Simulation summary

HSE06+D3(BJ) predicts that Hg2Cl3I in Pmm2 (remark: doubtful: it relaxed to a cell whose proportions differ from the given one's by over 8%) has an average volume per atom of 30 Å³/atom.
HSE06 predicts that Cd3Pd3Zn2 in Immm has a theoretical electronic band gap of 0.0 eV.
HSE06 predicts that WAlSe3S in Amm2 (remark: doubtful: the cell and its end members may not have kept one structure) has an enthalpy of mixing ΔH_mix from the Cmmm end members WAlS4 and WAlSe4 of -38.34 meV/atom.
HSE06 predicts that Ba2FeAuN in #123 has a lowest zone-centre optic mode frequency (negative when imaginary) of 43.37 cm⁻¹.
MACE-MPA-0 (machine-learned potential) predicts that Ni6Ga4AlTl in I4/mmm has a lowest zone-centre optic mode frequency (negative when imaginary) of 56.65 cm⁻¹.
PET-OMAD-S (machine-learned potential) predicts that In3AlP2Sb2 in #35 has a bulk modulus B of 54 GPa.
r2SCAN predicts that MgNb2O6 (magnesium metaniobate) in #12 (remark: without LO-TO splitting) has a highest-frequency Γ mode without LO–TO splitting of 871 cm⁻¹. Experimentally, MgNb2O6 (Pbcn) has a highest zone-centre phonon of 906.8 cm⁻¹ (powder, doped, Raman).
HSE06 predicts that AgCdSn in I4mm has a heat of formation of 0.0 eV atom⁻¹.